When TlCuZrTe3 (P21/m) is calculated with r²SCAN, the volume per atom is 29.9 A^3/atom.
When trigonal ScGa3Al2 (P-3m1, No. 164) is calculated with r²SCAN, the volume per atom is 16.7 A^3/atom.
When CaHf2TaHg2 (P4/mmm) is calculated with r²SCAN, the volume per atom is 22.1 A^3/atom.
We ran r²SCAN on TaN (I41md) and found that its volume per atom is 10.8 A^3/atom. Experimentally, TaN (P6/mmm) has a volume of 11.31 Å³/atom (diffraction).
When tetragonal scheelite bismuth vanadium tetraoxide is calculated with r2SCAN+rVV10, the volume per atom is 12.6 A^3/atom. As measured, BiVO4 (Pbcn) has a volume of 13.46 Å³/atom (diffraction).
When cubic zirconium dialuminide (ZrAl2) (Fd-3m, No. 227) is calculated with r²SCAN, the volume per atom is 17.6 A^3/atom.
We ran r²SCAN on rhombohedral MgPt2Al4 (R-3m, No. 166) and found that its volume per atom is 16.0 A^3/atom.
We ran r²SCAN on orthorhombic AuSiAs (Cmc2_1, No. 36) and found that its volume per atom is 23.1 A^3/atom.
When rhombohedral Sn4Bi3 (R-3m, No. 166) (spin-paired calculation) is calculated with r2SCAN+rVV10, the volume per atom is 30.7 A^3/atom.
We ran r²SCAN on trigonal Mg3Cu2Sn3 (P3m1, No. 156) and found that its volume per atom is 21.5 A^3/atom.
We ran PBEsol on orthorhombic ordered Zr0.5Ti0.5O2 (Pnc2, No. 30) and found that its volume per atom is 11.2 A^3/atom.
We ran r²SCAN on cubic Y2PdIn (Fm-3m, No. 225) and found that its volume per atom is 24.2 A^3/atom.
We ran r2SCAN+U on rutile nickelous fluoride and found that its volume per atom is 11.2 A^3/atom. Experimentally, NiF2 (P42/mnm) has a volume of 11.11 Å³/atom (diffraction).
When Ca3CdAl6O12 (R3m) is calculated with r²SCAN, the volume per atom is 15.9 A^3/atom.
When monoclinic NaLi2TaO4 (C2/m, No. 12) is calculated with r²SCAN, the volume per atom is 10.3 A^3/atom.
When orthorhombic LiYbAs (Pnma, No. 62) is calculated with r²SCAN, the volume per atom is 19.9 A^3/atom.
When tetragonal SrTiN2 (P4/nmm, No. 129) is calculated with r²SCAN, the volume per atom is 14.6 A^3/atom.
We ran r2SCAN+rVV10 on orthorhombic ordered Ba0.5Ca0.5TiO3 (Pmc2_1, No. 26) and found that its volume per atom is 12.1 A^3/atom.
When monoclinic RbGaCr2O8 (C2/m, No. 12) is calculated with r²SCAN, the volume per atom is 15.6 A^3/atom.
We ran r²SCAN on trigonal Bi2HgTe3 (P-3m1, No. 164) and found that its volume per atom is 36.0 A^3/atom.
We ran r²SCAN on tetragonal LiCoP (P4/nmm, No. 129) and found that its volume per atom is 13.1 A^3/atom.
When cubic Pd4Al5Si3 (P-43m, No. 215) is calculated with PBEsol, the volume per atom is 16.3 A^3/atom.
We ran HSE06 on TlCuSe (Pnma) and found that its volume per atom is 24.1 A^3/atom.
When monoclinic zinc carbodiimide (ZnCN2) (C2/c, No. 15) is calculated with r2SCAN+D4, the volume per atom is 12.5 A^3/atom. When ZnCN2 (I-42d) is measured, the volume is 13.16 Å³/atom (293 K, diffraction).
When rhombohedral Sr2Cu2Hg (R-3m, No. 166) is calculated with PBEsol, the volume per atom is 26.5 A^3/atom.
We ran r²SCAN on monoclinic ZrTa3H4 (P2/m, No. 10) and found that its volume per atom is 10.7 A^3/atom.
When ScRu2Zn (Fm-3m) is calculated with PBEsol, the volume per atom is 14.4 A^3/atom.
We ran PBE on CeThSi4 (P6/mmm) and found that its volume per atom is 20.1 A^3/atom.
When tetragonal BaAg2O2 (I4_1/amd, No. 141) is calculated with HSE06+D3, the volume per atom is 17.7 A^3/atom.
We ran r²SCAN on L10 MgIn and found that its volume per atom is 22.7 A^3/atom. In experiments on it, the volume is 23.03 Å³/atom (diffraction).
We ran r²SCAN on fluorite-type manganous fluoride and found that its volume per atom is 11.5 A^3/atom. Measurements on MnF2 (P42/mnm) find a volume of 13.10 Å³/atom (diffraction).
When monoclinic K2GaSbSe4 (C2, No. 5) is calculated with r²SCAN, the volume per atom is 28.9 A^3/atom.